Simulation summary

PBE0 run on Cd4P2I3 (Pbca), on the r2SCAN+rVV10 structure finished: calculated least direct gap = 3.04 eV
vdW-DF-cx run on ZnAl2O4 spinel finished: calculated least direct gap = 4.06 eV
rVV10 run on TmPt3 (Pm-3m) finished: lattice constant a = 4.135 Å; vs expt.: a = 4.04 Å (diffraction)
revPBE run on chalcopyrite CuFeS2 (remark: in its own antiferromagnetic order) finished: net magnetic moment = 0.0 μB/atom
r2SCAN run on rhombohedral BiI3 (R-3) finished: lattice constant a = 7.701 Å, lattice constant c = 21.715 Å; vs expt.: a = 7.525, c = 20.72 Å (rhombohedral layered, hexagonal setting, X-ray diffraction)
r2SCAN run on cotunnite-type ThS2 finished: lattice constant a = 7.287 Å, lattice constant b = 4.310 Å, lattice constant c = 8.648 Å; vs expt.: a = 7.267, b = 4.273, c = 8.615 Å (diffraction, on the paper's own axes)
PET-OMat, Reuss's bound at 300 K, on a structure that the potential relaxed and DFT didn't run on 3C-SiC (F-43m) finished: bulk modulus = 203 GPa; vs expt.: bulk modulus = 220 GPa (β)
PBE run on CrAs (Pnma) finished: lattice constant a = 5.542 Å, lattice constant b = 3.638 Å, lattice constant c = 6.145 Å; vs expt.: a = 5.652, b = 3.465, c = 6.209 Å (powder X-ray diffraction, on the paper's own axes)
r2SCAN+D4 run on K3Ta2AsSe11 (Cc) finished: formation energy = -0.8 eV/atom
HSE06+D3 run on calciotantite (CaTa4O11) finished: calculated band gap = 5.2 eV; vs expt.: band gap = 4.5 eV (optical transmission)
revPBE+D3 run on monoclinic WO2 (P21/c) finished: spin moment of W = 0.00 μB
r2SCAN+rVV10 run on GdNi (Cmcm) finished: lattice constant a = 3.748 Å, lattice constant b = 10.285 Å, lattice constant c = 4.152 Å; vs expt.: a = 3.778, b = 10.334, c = 4.238 Å (295 K, on the paper's own axes)
r2SCAN+rVV10 run on LaCuOSe (P4/nmm) finished: formation energy = -2.2 eV/atom
optB88-vdW run on GdPd (Cmcm) finished: spin moment of Gd = 6.96 μB
optB86b-vdW run on α-Bi2Se3 finished: formation energy = -0.4 eV/atom; vs expt.: formation enthalpy = -140 kJ/mol (tetradymite type, 273 K)
rVV10 run on rock-salt RbCl (Fm-3m) finished: bulk modulus = 19 GPa; vs expt.: bulk modulus = 15.6 GPa (NaCl structure, 298 K, adiabatic)
rev-vdW-DF2 run on wadeite-type K2Si4O9 finished: lattice constant a = 6.629 Å, lattice constant c = 9.594 Å; vs expt.: a = 6.612, c = 9.51 Å (diffraction)
revPBE run on celestine (SrSO4) (Pnma) finished: lattice constant a = 8.568 Å, lattice constant b = 5.565 Å, lattice constant c = 7.070 Å; vs expt.: a = 8.377, b = 5.35, c = 6.873 Å (diffraction, on the paper's own axes)
B3LYP run on BaYb2CuO5 (Pnma) finished: calculated band gap = 3.0 eV
PBE0 run on spinel MnFe2O4 finished: volume = 11 Å³/atom; vs expt.: volume = 10.96 Å³/atom (diffraction)
optB86b-vdW run on delafossite CuCrO2 (remark: without LO-TO splitting) finished: highest zone-center phonon frequency = 670 cm-1; vs expt.: highest zone-centre phonon = 702.7 cm⁻¹ (3-layer polytype, powder, Raman)
PBE run on Yb2CdS4 (Fd-3m) finished: spin moment of Yb = 0.48 μB
SCAN run on zinc-blende AlN finished: volume = 10 Å³/atom; vs expt.: AlN (P63mc): volume = 10.43 Å³/atom (diffraction)
r2SCAN+U, harmonic run on spinel Co3O4 (remark: without LO-TO splitting) finished: highest zone-center phonon frequency = 711 cm-1; vs expt.: highest zone-centre phonon = 697 cm⁻¹ (spinel, powder, Raman)